Simulation summary

We ran r²SCAN on Pb4SnSe5 in R-3m ((0001) plane strained biaxially by +1%) and found that its calculated bandgap is 0.18 eV.
We ran PBEsol on CaSrHfZrO6 in F-43m and found that its calculated bandgap is 3.50 eV.
When CsCuBr3 in C2221 is calculated with PBEsol, the calculated bandgap is 0.26 eV. Measurements on it find a band gap of 1.8 eV (orthorhombic, face-sharing octahedral dimers, powder, 300 K, diffuse reflectance UV-Vis).
We ran HSEsol on SiSn in Imm2 (+2.4% biaxial strain in the (001) plane) and found that its calculated bandgap is 0.18 eV.
We ran HSE06@PBE on chalcopyrite MgSiP2 in I-42d ((001) plane strained biaxially by +3%, remaining dimensions unchanged) and found that its calculated bandgap is 2.03 eV. Experiment gives unstrained MgSiP2 (chalcopyrite, I-42d) a band gap of 2.03 eV (298 K, pseudodirect, E perpendicular to c, photoconductivity).
When BiScSe2Te in R3m is calculated with LDA, the calculated bandgap is 0.56 eV.
When TiO2 in P42/nmc is calculated with r2SCANh, the calculated bandgap is 3.68 eV. As measured, TiO2 (phase not stated) has a band gap of 3.0 eV (298 K).
We ran rev-vdW-DF2 on ScGe2SbTe5 in P3m1 ((10-10) plane strained biaxially by +1%, remaining dimensions unchanged) and found that its calculated bandgap is 0.42 eV.
We ran HSE06 on Sc2InGaO6 in R3 and found that its calculated bandgap is 4.63 eV.
When spinel MgRh2O4 is calculated with PBE, the calculated bandgap is 1.10 eV.
When C54 TiSi2 in Fddd (+2.25% biaxial strain in the (001) plane) is calculated with WC, the calculated bandgap is 0.00 eV. When unstrained TiSi2 (Fddd) is measured, the band gap is 0 eV (a metal, no gap).
When Sn3Si3N8 in Pm ((010) plane strained biaxially by +2.4%, remaining dimensions unchanged) is calculated with HSE06@PBE, the calculated bandgap is 2.42 eV.
We ran PBEsol on In7PAs6 in R3 (+3% biaxial strain in the (11-20) plane) and found that its calculated bandgap is 0.00 eV.
We ran PBEsol on HgCdSTe in R3m ((10-10) plane strained biaxially by -0.75%) and found that its calculated bandgap is 0.00 eV.
We ran HSE06@PBE on Zn2SeTe in Pm ((001) plane strained biaxially by -0.75%) and found that its calculated bandgap is 1.89 eV. Experimentally, unstrained ZnSe0.5Te0.5 (alloy, F-43m) has a band gap of 2.12 eV.
When Cu2AlGaO4 in P-3m1 ((0001) plane strained biaxially by -3%) is calculated with PW91, the calculated bandgap is 1.28 eV. Measurements on unstrained CuAl0.5Ga0.5O2 (alloy, R-3m) find a band gap of 2.84 eV (optical absorption).
When HfV2C2Si in P3m1 ((0001) plane strained biaxially by -2.4%) is calculated with AM05, the calculated bandgap is 0.00 eV.
We ran GW (G₀W₀@LDA) on Al3P2As in P3m1 (-3.6% uniaxial strain along [0001]) and found that its calculated bandgap is 1.90 eV.
We ran GW (G₀W₀@PBE) on rock-salt NaCl in Fm-3m and found that its calculated bandgap is 7.96 eV. In experiments on it, the band gap is 8.5 eV (rock-salt, approximate).
When SnGeSi in Cm is calculated with B3LYP, the calculated bandgap is 0.89 eV.
When Y4MgZnS8 in F-43m (uniaxial strain ∥ [111]: +1.5%) is calculated with HSE06@PBE, the calculated bandgap is 2.17 eV.
When LaFeSi in P4/nmm (uniaxial strain ∥ [001]: -1.5%) is calculated with r²SCAN, the calculated bandgap is 0.00 eV.
We ran HSE06 on Cs2SnPbCl6 in P4/mmm ((001) plane strained biaxially by -2%) and found that its calculated bandgap is 1.44 eV.
When LaYO3 in P3m1 is calculated with GW (G₀W₀@PBE), the calculated bandgap is 5.91 eV.
We ran r²SCAN on Au4N3Cl3 in C2 (uniaxial strain ∥ [010]: +3%) and found that its calculated bandgap is 0.61 eV.
When ZrNi2Sb in P63/mmc is calculated with PBEsol, the calculated bandgap is 0.00 eV.
We ran PBE+D3(BJ) on ZnS in P3m1 and found that its calculated bandgap is 2.38 eV. As measured, ZnS (zincblende, F-43m) has a band gap of 3.54 eV (300 K, direct).
We ran LDA on PtNiAl3 in P3m1 (uniaxial strain ∥ [1-100]: +1.6%) and found that its calculated bandgap is 0.00 eV.
We ran vdW-DF2 on PtNi3PbSi in P3m1 (on the lattice of PtNi3GeSi) and found that its calculated bandgap is 0.00 eV.
When In2TeSe in R3m ((0001) plane strained biaxially by -4.5%) is calculated with LDA, the calculated bandgap is 0.43 eV.
When Nb2CrN3 in P-6m2 (under 4 GPa pressure) is calculated with LAK (remark: doubtful), the calculated bandgap is 0.00 eV.
We ran r²SCAN on Ba2Cu3O4Cl2 in I4/mmm (+2.25% shear strain between [001] and [100]) and found that its calculated bandgap is 0.00 eV.